{"compound": "Sc4AsTeSe3", "space_group": "P1", "system": "Cm order", "method": "HISS", "calculated VBM–CBM gap [eV]": 0.00}
{"compound": "rhombohedral KRbCl2F12", "space_group": "R-3", "method": "M06-2X", "calculated VBM–CBM gap [eV]": 7.49}
{"compound": "orthorhombic AlMn2WB4", "space_group": "Pmmm", "method": "HISS", "calculated VBM–CBM gap [eV]": 0.00}
{"compound": "Zr2TiV6Mn3", "space_group": "Immm", "system": "-1% uniaxial strain along [001]", "method": "HSEsol", "calculated VBM–CBM gap [eV]": 0.00}
{"compound": "MoN", "space_group": "Pnma", "system": "-2.4% uniaxial strain along [001]", "method": "MGGAC", "calculated VBM–CBM gap [eV]": 0.00, "measured": "unstrained MoN (phase not stated): band gap = 0 eV (a metal, no gap)"}
{"compound": "orthorhombic SnGe3S4", "space_group": "Pmmm", "system": "at 1.5 GPa", "method": "WC", "calculated VBM–CBM gap [eV]": 0.00, "measured": "Ge0.75Sn0.25S (Pnma): band gap = 1.4 eV (nanostructure, diffuse reflectance)"}
{"compound": "CoCr2Se4", "space_group": "C2/m", "system": "+1.5% biaxial strain in the (001) plane", "method": "PBEsol", "calculated VBM–CBM gap [eV]": 0.00}
{"compound": "Ba2Cu2Cd2O5", "space_group": "C2/m", "method": "PBEsol", "calculated VBM–CBM gap [eV]": 0.53}
{"compound": "tetragonal AuNi6Pt", "space_group": "P4/mmm", "method": "r2SCAN", "calculated VBM–CBM gap [eV]": 0.00}
{"compound": "Ta2B", "space_group": "I4/mcm", "method": "r²SCAN-L", "calculated VBM–CBM gap [eV]": 0.00, "measured": "band gap = 0 eV (C16 (Al2Cu type), a metal, no gap)"}
{"compound": "Ba3SrNb2O9", "space_group": "P-3m1", "method": "MGGAC", "calculated VBM–CBM gap [eV]": 3.61}
{"compound": "chalcopyrite AgInSe2", "space_group": "I-42d", "system": "+1% biaxial strain in the (110) plane, other dimensions held", "method": "HSE06", "calculated VBM–CBM gap [eV]": 0.97, "measured": "unstrained AgInSe2 (I-42d): band gap = 1.18 eV"}